First-principles data

Ga$_{2}$Se$_{3}$ (gallium selenide) (space group R-3c, rhombohedral)
functional: DFT (PBEsol)
G$_{H}$: 19.10 GPa
polycrystalline Young's modulus (Hill): 52.74 GPa
stiffness matrix element C11: 115.8 GPa
stiffness matrix element C12: 69.68 GPa
stiffness matrix element C13: 43.78 GPa
stiffness matrix element C33: 118.7 GPa
observed: Ga2Se3 (F-43m): Young's modulus 60.5 GPa (Berkovich nanoindentation)

In$_{3}$P$_{2}$As (space group I-4m2, tetragonal)
functional: PET-OMat-S (machine-learned potential)
G$_{H}$: 29.07 GPa
polycrystalline Young's modulus (Hill): 73.94 GPa
stiffness matrix element C11: 99.35 GPa
stiffness matrix element C12: 21.60 GPa
stiffness matrix element C13: 41.22 GPa
stiffness matrix element C33: 78.94 GPa

zinc-blende BAs
functional: PET-OMAD-S (machine-learned potential)
G$_{H}$: 107.5 GPa
polycrystalline Young's modulus (Hill): 254.4 GPa
Poisson's ratio (Hill): 0.183
longitudinal acoustic velocity (polycrystalline average): 7.286 km s⁻¹
transverse sound velocity v$_{t}$ of the polycrystalline aggregate: 4.539 km s⁻¹
Debye characteristic temperature from elastic data: 623.3 K
observed: shear modulus 128 GPa (cubic), Young's modulus 388 GPa (cubic, single crystal), Poisson's ratio 0.22 (cubic), Debye temperature 668 K (single crystal, calorimetric, low-temperature heat capacity)

rock-salt CsCl (space group Fm-3m)
functional: DFT (PBEsol)
G$_{H}$: 6.78 GPa
polycrystalline Young's modulus (Hill): 17.67 GPa
stiffness matrix element C11: 34.84 GPa
stiffness matrix element C12: 5.10 GPa
stiffness matrix element C44: 3.75 GPa
highest zone-center phonon frequency of the computed cell: 109.0 cm^-1
observed: CsCl (cubic, Pm-3m): shear modulus 10 GPa (293 K, polycrystal average from single-crystal data), Young's modulus 25 GPa (polycrystal, 293 K)